At the DFT-PBEsol level, Cs2Pd2PtSe4 (space group Fmmm, No. 69) (+1.5% (010) biaxial strain) shows a lowest optical-branch frequency at the BZ center (negative for an imaginary mode) of 42.18 cm⁻¹.
According to DFT-HSE06, SrZnSi (space group P6_3/mmc, No. 194) has an atomic volume of 24.1 Å³ per atom.
At the DFT-r2SCAN level, MgZnGeS4 (space group I-4, No. 82) shows an enthalpy of formation of -0.92 eV atom⁻¹.
At the DFT-HSE06 level, α-strontium metasilicate (space group C2/c, No. 15) (under biaxial strain of +1.6% in the (100) plane, other dimensions fixed) shows a lowest optical-branch frequency at the BZ center (negative for an imaginary mode) of 79.81 cm⁻¹.
At the DFT-PBEsol level, B5N4P (space group I-4, No. 82) shows a bulk modulus K of 308 GPa.
At the DFT-PBEsol level, HfZrBi (space group I4/mmm) shows an atomic volume of 23.0 Å³ per atom.
According to DFT-PBEsol, K3NaTe4O10 (space group Pm) has a computed VBM–CBM gap of 1.96 eV.
According to PET-MAD-S 1.6 (machine-learned potential), Li4Mg2Cd2BiSb3 (space group Fmm2, No. 42) has an enthalpy of formation of -0.56 eV atom⁻¹.
At the r2SCAN+D3(BJ) level, ordered InSe0.75S0.25 (space group R3m, No. 160) (+2% (0001) biaxial strain) shows an elastic strain energy of 6.070 meV atom⁻¹ and a half-trace of the in-plane stress tensor (compression negative) of 1.640 GPa.
At the HISS level, Pd5Ge (space group C2/m) shows a DOS near EF (about ±0.2 eV) of 0.317 states/eV per atom.
At the DFT-r2SCAN level, Lu2ZrN3 (space group P-3m1, No. 164) shows a ρ0λ along c of 35.86 10⁻¹⁶ Ω m².
At the DFT-HSE06 level, NaBr3 (sodium tribromide) (space group P-1, No. 2) (remark: without LO-TO splitting) shows an ω_max(Γ) of 206 cm⁻¹.
According to DFT-PBEsol, delafossite copper aluminum dioxide (space group R-3m, No. 166) (remark: without LO-TO splitting) has an ω_max(Γ) of 757 cm⁻¹. As measured, it has a highest zone-centre phonon of 767.2 cm⁻¹ (rhombohedral delafossite, Raman spectroscopy).
At the HISS level, Pb4CGe3 (space group P3m1, No. 156) shows a lowest optical-branch frequency at the BZ center (negative for an imaginary mode) of 16.90 cm⁻¹.
According to PET-OMAD-S (machine-learned potential), LaRu (space group Pm-3m) has a longitudinal sound speed in the polycrystalline material of 3.361 km/s, a speed of sound (shear waves, polycrystal) of 0.730 km/s and a ΘD (elastic) of 89.82 K.
According to HSE06+BSE, ordered Hf0.75Ti0.25O2 (space group C2/m, No. 12) (-1.6% (001) biaxial strain) has a binding energy of the first direct exciton of 0.507 eV and a refractive index at λ = 589 nm from the Bethe–Salpeter equation of 2.301.
At the DFT-HSE06 level, CaRh3SiGe (space group P-6m2, No. 187) shows an enthalpy of formation of -0.99 eV atom⁻¹.
At the MACE-MPA-0 (machine-learned potential) level, ordered Mg0.25Cd0.5Hg0.25Te (space group P-42m, No. 111) (at 1 GPa) shows an atomic volume of 35.4 Å³ per atom.
According to DFT-PBEsol, Cu2CdSnS2Te2 (space group Fmm2, No. 42) (at 2 GPa) has an atomic volume of 24.0 Å³ per atom.
According to DD-RSH-CAM, CaZrO3 (calcium zirconium trioxide) (space group R-3, No. 148) has a computed VBM–CBM gap of 8.21 eV.
According to DFT-PBEsol, PtAu5 (space group Cmmm, No. 65) (-1.2% (100) biaxial strain) (remark: without LO-TO splitting) has an ω_max(Γ) of 166 cm⁻¹.
According to DFT (LDA), ordered PbGe0.25Sn0.75 (space group Amm2, No. 38) has an atomic volume of 35.5 Å³ per atom.
According to DFT-PBEsol, Co6Zn3Si2Ge (space group Cmmm, No. 65) (-1% (001) biaxial strain) has a DOS near EF (about ±0.4 eV) of 0.530 states/eV per atom, an elastic strain energy of 0.798 meV atom⁻¹ and a half-trace of the in-plane stress tensor (compression negative) of -1.381 GPa.
According to PET-OMat-S (machine-learned potential), ordered Sn0.3Ge0.1Si0.6 (space group R3m, No. 160) has a lowest optical-branch frequency at the BZ center (negative for an imaginary mode) of 40.14 cm⁻¹.